First-principles data

With optB88-vdW, we obtain for PuRhGa (P-62m) (remark: not the ground state) a net spin moment of 1.66 μ_B/atom.
With mBEEF, we obtain for hexagonal Mn4 Sb3 Sn1 (P-6m2) (↑↑ spin arrangement) a net spin moment of 1.60 μ_B/atom.
Calculations on C4H14F2CoN2O6 (P21/c) with DFT-PBEsol yield a net spin moment of 0.10 μ_B/atom.
With DFT-PBEsol, we obtain for tetragonal Fe3 La1 Ta2 (P4/mmm) (ferromagnetic configuration) a net spin moment of 0.00 μ_B/atom.
With OFR2, we obtain for Co4Ga3Pb (P4/mmm) a net spin moment of 0.09 μ_B/atom.
With DFT-PBEsol, we obtain for FeIr2Al4 (I4/mmm) (on the lattice of FeCo2Al4) a net spin moment of 0.00 μ_B/atom.
With DFT (LDA), we obtain for SnMnS3 (P21/m) a net spin moment of 0.53 μ_B/atom.
Calculations on hexagonal Cr1 Ni1 Sb2 (P63/mmc) with BEEF-vdW (remark: not the ground state) yield a net spin moment of 0.92 μ_B/atom.
Calculations on rhombohedral Co1 F6 Mn1 (R-3) with DFT-HSE06 yield a net spin moment of 0.00 μ_B/atom.
Calculations on orthorhombic Ni1 Pt1 (Pmmn) (under uniaxial strain of +2% in the [001] direction) with PBEsol+SOC yield a net spin moment of 0.47 μ_B/atom. As measured, unstrained Ni0.5Pt0.5 (alloy, Fm-3m) has a saturation moment per atom of 0.22 μB (average moment per atom).
With DFT-r2SCAN, we obtain for Cu3Au-type VPt3 (under 1.5 GPa pressure) a net spin moment of 0.33 μ_B/atom. In experiments on VPt3 (Cu3Au type, Pm-3m) at ambient pressure, the saturation moment per atom is 0.0253 μB (atomically ordered).
With DFT-PBEsol, we obtain for orthorhombic Bi1 Lu1 O1 V1 (Pmma) a net spin moment of 0.00 μ_B/atom.
Calculations on rhombohedral F6 Mo1 Zn1 (R-3) with N12 yield a net spin moment of 0.25 μ_B/atom.
With DFT-r2SCAN, we obtain for Ba3Sr2V5O14 (P1) a net spin moment of 0.29 μ_B/atom.
Calculations on orthorhombic Mn3 Zn11 (Immm) ((001)-plane biaxial strain: -3%) with DFT-r2SCAN yield a net spin moment of 0.74 μ_B/atom.
Calculations on orthorhombic Hf1 S8 V1 Zr2 (C222) with HSEsol yield a net spin moment of 0.08 μ_B/atom.
With DFT (LDA), we obtain for full-Heusler MnCo2Ge (+3% biaxial strain in (001), no Poisson relaxation) a net spin moment of 1.25 μ_B/atom. Experiment gives unstrained MnCo2Ge (Fm-3m) a saturation moment per atom of 1.278 μB (saturation magnetisation).
Calculations on rhombohedral Co1 Fe1 La2 O6 (R-3) (under uniaxial strain of -1.5% in the [0001] direction) with BLYP yield a net spin moment of 0.50 μ_B/atom.
Calculations on FeIrAs (P-62m) with rSCAN yield a net spin moment of 0.97 μ_B/atom.
Calculations on rhombohedral Mn2 O6 Sn1 Zn1 (R3) (ferromagnetic configuration) with PBEsol+U yield a net spin moment of 0.80 μ_B/atom.
Calculations on monoclinic Cr1 I6 Mn2 (C2/m) ((001)-plane biaxial strain: +0.5%) with BEEF-vdW yield a net spin moment of 1.56 μ_B/atom.
With DFT-HSE06, we obtain for paramontroseite VO2 (Pnma) (-1.6% biaxial strain in the (010) plane) a net spin moment of 0.33 μ_B/atom.
Calculations on tetragonal Fe4 Ir1 Ti5 (P4/mmm) with DFT-r2SCAN (remark: doubtful) yield a net spin moment of 0.17 μ_B/atom.
Calculations on PtNi8 (I4/mmm) (spins ferromagnetic) with N12 yield a net spin moment of 0.55 μ_B/atom.